Simulation summary

With r2SCAN+rVV10, we obtain for Ba6RhAu [C2/m] a calculated band gap with SOC of 0.00 eV. With HSE06, we obtain for a randomly substituted solid solution of Mg0.5Zn0.5GeAs2 [#122] a calculated band gap with SOC of 1.16 eV and a calculated band gap bowing parameter of 0.22 eV. Calculations on a randomly substituted solid solution of As0.125Ga1.875O3 [#12] with HSE06 yield a calculated band gap with SOC of 2.73 eV. Calculations on TiTaBi [P4/nmm] with r2SCAN+rVV10 yield a calculated band gap with SOC of 0.00 eV. Calculations on a randomly substituted solid solution of Mg0.5Zn0.5Al2O4 [#227] with HSE06 yield a calculated band gap with SOC of 6.48 eV, a calculated Eg (direct) of 6.48 eV and a calculated band gap bowing parameter of 0.43 eV. With HSE06, we obtain for a random alloy of In1.792Sc0.208O3 [Ia-3] a calculated band gap with SOC of 3.05 eV. Calculations on a random alloy of Mo0.111W0.889Se2 [P63/mmc] with HSE06 yield a calculated band gap with SOC of 1.41 eV, a calculated Eg (direct) of 1.92 eV and a calculated band gap bowing parameter of 0.06 eV. With HSE06, we obtain for a random alloy of LaLu0.375Sc0.625O3 [Pnma] a calculated band gap with SOC of 5.67 eV, a calculated band gap bowing parameter of 0.56 eV and an Eg bowing b including spin-orbit effects of 1.20 eV. With HSE06, we obtain for a randomly substituted solid solution of BaTi0.381Zr0.619O3 [#221] a calculated band gap with SOC of 4.13 eV, a calculated Eg (direct) of 4.42 eV and a calculated band gap bowing parameter of -0.10 eV. With HSE06, we obtain for a random alloy of Lu2Ti1.8Sn0.2O7 [Fd-3m] (remark: The cell didn't keep the structure that is given, since the atoms of one kind of site moved 0.20 Å together, so its values are those of a distorted form) a calculated band gap with SOC of 4.56 eV and a calculated Eg (direct) of 4.66 eV. Calculations on a randomly substituted solid solution of Mg0.5Cd0.5Se [#186] with HSE06 yield a calculated band gap with SOC of 2.41 eV and a calculated band gap bowing parameter of 0.47 eV. Calculations on a randomly substituted solid solution of AgAl0.267Ga0.733O2 [#166] with HSE06 yield a calculated band gap with SOC of 2.24 eV and a calculated band gap bowing parameter of -0.08 eV. With HSE06, we obtain for a random alloy of Ga0.491Al0.509As [F-43m] a calculated band gap with SOC of 1.96 eV and a calculated band gap bowing parameter of 0.27 eV. With r2SCAN+rVV10, we obtain for monoclinic VPtTe4 [#12] a calculated band gap with SOC of 0.00 eV. With HSE06, we obtain for a randomly substituted solid solution of Sr0.108Ba0.892O [#225] a calculated band gap with SOC of 3.39 eV and a calculated band gap bowing parameter of 0.64 eV. With HSE06, we obtain for a randomly substituted solid solution of AgGa0.5In0.5Te2 [#122] a calculated band gap with SOC of 0.91 eV and a calculated band gap bowing parameter of 0.11 eV. In the lab, AgIn0.5Ga0.5Te2 (alloy, I-42d) shows a band gap of 1.14 eV (film, optical absorption).